## Ti$_{2}$Ni [Fd$\bar{3}$m, cubic]
MS1 results
remark: doubtful: it includes the strain energy of another functional's geometry
ΔE$_{f}$: -0.31 eV atom⁻¹
lab value: formation enthalpy -75.8 kJ/mol (give or take 0.018, by solution calorimetry)

## ordered ZnSe$_{0.5}$Te$_{0.5}$ [I$\bar{4}$2d, tetragonal]
WC results
remark: doubtful: it includes the strain energy of another functional's geometry
ΔE$_{f}$: -0.51 eV atom⁻¹